Calculations on Li2ZrF6 (space group P-31m) with GGA-PBE (remark: without LO-TO splitting) yield an ω_max(Γ) of 554 cm^-1. Calculations on BaTe4O9 (space group C2/c) with revPBE+D3 yield a static relative permittivity of 20. In the lab, BaTe4O9 (monoclinic) shows a static permittivity of 17.5 (ceramic, microwave frequency). Calculations on Nb3Se5Cl7 (space group P21/m) (based on the r²SCAN-rVV10 crystal structure) with G₀W₀@r²SCAN, plus r²SCAN's shift by spin-orbit coupling yield a computed Eg (direct) of 2.29 eV. Measurements on it find a band gap of 1.49 eV (monoclinic, 300 K). With AM05, we obtain for C15 ScAl2 a V/N of 18 A^3/atom. With B3LYP, we obtain for RbY(TeO3)2 (space group Pnma) (on the r2SCAN structure) a computed Eg (direct) of 4.72 eV. Calculations on CdSiP2 (space group I-42d) with GGA-PBEsol (remark: the highest polar mode's) yield a long-wavelength transverse optical (TO) phonon frequency of 476 cm^-1. With GGA-PBE, we obtain for RbTbSe2 (space group R-3m) a V/N of 31 A^3/atom. Measurements on it find a volume of 30.37 Å³/atom (153 K, diffraction). Calculations on CsCl-type LuPd (space group Pm-3m) with HSEsol yield a formation energy from the elements of -1.0 eV atom⁻¹. Calculations on γ′-Fe4N (space group Pm-3m) with PBE+D3 yield a formation energy from the elements of 0.0 eV atom⁻¹. In experiments on Fe4N (Pm-3m), the formation enthalpy is -2.6 kcal/mol (γ' face-centred cubic). With RPBE, we obtain for C15 ZrMo2 a shear modulus (isotropic average) of 57.2 GPa, an orientation-averaged Young's modulus of 155 GPa, a polycrystalline Poisson's ratio ν of 0.357, a C11 of 246 GPa, a C12 of 148 GPa and a C13 of 148 GPa. As measured, it has a shear modulus of 66.1 GPa (longitudinal and transverse sound velocities). With GGA-PBE, we obtain for InBr3 (space group C2/m) a formation energy from the elements of -0.8 eV atom⁻¹. In experiments on it, the formation enthalpy is -1.05 eV/atom (298 K). With AM05, we obtain for alpha-VIr (space group Cmmm) a total magnetic moment per atom of 0.0 μ_B/atom. With B3LYP, we obtain for CoP2 (space group P21/c) (using the r²SCAN-relaxed structure) a computed E_gap of 1.2 eV. As measured, CoP2 (P21/c) has a band gap of 0.34 eV (powder, temperature dependence of resistivity). Calculations on Co2FeSi (space group Fm-3m) with optB88-vdW yield a total magnetic moment per atom of 1.4 μ_B/atom. In the lab, it shows a saturation moment per atom of 1.492 μB (L2_1 Heusler, 5 K, SQUID magnetometry). Calculations on BaGd2ZnO5 (space group Pnma) with revPBE yield a length of lattice vector a of 12.639 angstrom, a cell parameter along the b axis of 5.846 angstrom and a unit cell dimension c of 7.285 angstrom. When it is measured, a = 12.497, b = 5.776, c = 7.16 Å (diffraction, on the paper's own axes). Calculations on Cs2AgF4 (space group Cmce) with PBE+D3 yield a formation energy from the elements of -2.1 eV atom⁻¹. With r²SCAN, we obtain for Na2In2SiS6 (space group Cc) a cohesive energy (Ec) of 3.70 eV atom⁻¹. Calculations on alpha-Ti2O3 with MS2 yield a shear modulus (isotropic average) of 94.6 GPa, an orientation-averaged Young's modulus of 249 GPa, a polycrystalline Poisson's ratio ν of 0.318, a C11 of 350 GPa, a C12 of 155 GPa and a C13 of 182 GPa. Experiment gives it a shear modulus of 94.5 GPa and a Poisson's ratio of 0.302 (α-Al2O3 type, 296 K, Hill average of single-crystal constants, ultrasonic pulse). Calculations on CuAl2-type Fe2B with r²SCAN+rVV10 yield a spin magnetic moment of Fe of 2.43 μB. As measured, it has an ordered moment of 1.9 μB (tetragonal CuAl2-type, for Fe). With revPBE+D3, we obtain for UB2 (space group P6/mmm) a V/N of 11 A^3/atom. Experimentally, UB2 (P6/mmm) has a volume of 11.28 Å³/atom (diffraction). With r²SCAN+rVV10, we obtain for BaSnS2 (space group P21/c) a V/N of 29 A^3/atom. In the lab, it shows a volume of 28.57 Å³/atom (diffraction). With BLYP, we obtain for Bi4GeTe7 (space group P-3m1) (remark: it relaxed far from the starting structure) a length of lattice vector a of 4.532 angstrom and a unit cell dimension c of 38.200 angstrom. Measurements on it find a = 4.36 Å (GeSb4Te7 type, trigonal). Calculations on BaZnOS (space group Cmcm) (on the r2SCAN structure) with DD-r²SCANH with spin-orbit coupling yield a computed Eg (direct) of 4.48 eV. Calculations on EuBiW2O9 (space group Pnma) with HSE yield a computed Eg (direct) of 2.77 eV.